Computed values

crystal, symmetry, system, theory, remark, result, experiment
LaScTe3, P3m1, -, PBE+D3(BJ), without LO-TO splitting, top optical phonon 268 cm⁻¹, -
SnCdO2, P4mm, -, HSE06@PBE, -, computed band gap 1.12 eV, -
ZrTa, Cmmm, -, DFT-PBEsol, -, volume 19.4 Å³ per atom, -
Sc2Ge2Te5, P-3m1, at 6 gigapascals, GLLB-SC, -, computed smallest direct gap 0.641 eV, -
CsAuCuCl3, Ama2, -, DFT-PBE, -, lowest optical phonon at the zone centre (negative if imaginary) 18.67 cm⁻¹, -
VTaC2, P-6m2, -, DFT-PBEsol, -, volume 9.9 Å³ per atom, -
orthorhombic calcium chloride, Pnnm, (010) plane strained biaxially by -2.4%, HSE06@PBE, -, computed smallest direct gap 7.105 eV, "unstrained CaCl2 (Pnnm): band gap 10.5 eV (single crystal, XPS and quantum yield)"
cubic SrSnO3, Pm-3m, at 3 GPa, DFT-PBE, -, volume 13.6 Å³ per atom, SrSnO3 (Pnma) at ambient pressure: volume 13.07 Å³/atom (diffraction)
SnHgTiTe4, R3m, -, rVV10, -, lattice constant a 4.200 Å; lattice constant c 42.76 Å; density 6.694 g/cm³; mean distance to the nearest neighbour 2.903 Å, -
Zr8Si7Ge, C2/m, -, DFT-r2SCAN, -, density of states within about 0.4 eV of the Fermi level 0.393 states/eV per atom, -
Ga6SeS5, Cm, (100) plane strained biaxially by +2%, PBE+D3(BJ), -, "energy relative to the unstrained cell 3.319 meV/atom; mean in-plane stress, positive in tension 1.281 GPa", -
CuAlTi2O6, R3, (0001) plane strained biaxially by -2.25%, AM05+U, doubtful, mean electron mass 3.51 electron masses, -
La2FeRh2Zn, Pnma, -, DFT-PBE, -, net moment 0.00 μB per atom, -
sodium iodide, Fm-3m, -, GW (G₀W₀@PBE), -, computed smallest direct gap 5.571 eV, band gap 5.9 eV
PbZrCSe, R3m, -, rev-vdW-DF2, -, energy of formation -0.01 eV per atom, -
MgZnSiGeO6, R3, -1.5% biaxial strain in the (0001) plane, DFT-PBE, -, volume 9.5 Å³ per atom, -
Sn2Si3Ge5, I-4m2, -, MACE-MPA-0 (machine-learned potential), -, shear modulus (Hill average) 26.08 GPa; Young's modulus (Hill average) 68.52 GPa; elastic constant C11 99.56 GPa; elastic constant C12 35.58 GPa; elastic constant C13 49.03 GPa; elastic constant C33 84.59 GPa, -
GeSiCSn, P3m1, -, vdW-DF-C09, -, density of states within about 0.4 eV of the Fermi level 0.294 states/eV per atom, -
FeTaTe4, P2/m, -, rev-vdW-DF2, -, density 8.050 g/cm³; mean distance to the nearest neighbour 2.648 Å; lattice constant a 6.216 Å; lattice constant b 3.679 Å; lattice constant c 6.739 Å; β of the conventional cell 90.52 °, "FeTaTe4 (α, C2/m): density 8.427 g/cm³ (single crystal, 85 K, single-crystal X-ray diffraction)"
WMoSe3Te, P3m1, uniaxially strained by -1.5% along [11-20], rev-vdW-DF2, -, volume 21.5 Å³ per atom, -
CdSiO2, P-6m2, -, rSCAN, doubtful: it includes the strain energy of another functional's geometry, energy of formation -1.43 eV per atom, -
VNbSe4, Pmma, -, DFT-PBE, -, bulk modulus 35 GPa, -
zinc germanium nitride, R-3m, -, DFT-PBEsol, -, volume 9.5 Å³ per atom, ZnGeN2 (Pna21): volume 11.40 Å³/atom (diffraction)
zirconium disulfide, -, sheet, DFT-HSE06, -, computed band gap 2.08 eV, -
CsSc2CrF10, Pmma, -, PBE+U, -, energy of formation -3.78 eV per atom, -
NiAuSn8, C222, -, SevenNet-l3i5 (machine-learned potential), -, volume 24.8 Å³ per atom, -
hexagonal boron nitride, -, -, vdW-DF-cx, -, mean electron mass 0.44 electron masses, -
Al2NP, R3m, -1.5% biaxial strain in the (0001) plane, MACE-MPA-0 (machine-learned potential), without LO-TO splitting, top optical phonon 633 cm⁻¹, -
SrSc2NbO6, Pmc21, -, DFT-PBEsol, -, volume 11.8 Å³ per atom, -
TaNbCo4, P-6m2, "+2.4% biaxial strain in the (0001) plane, other dimensions held", DFT-PBEsol, doubtful, net moment 0.43 μB per atom, -
cuprite copper(I) oxide, -, (001) plane strained biaxially by +4.5%, GW (G₀W₀@LDA), -, computed band gap 1.10 eV, "unstrained Cu2O (cuprite, Pn-3m): band gap 2.1 eV"
HgZnS2, P3m1, at 3 gigapascals, Stillinger-Weber (force field), -, lowest optical phonon at the zone centre (negative if imaginary) 83.00 cm⁻¹, -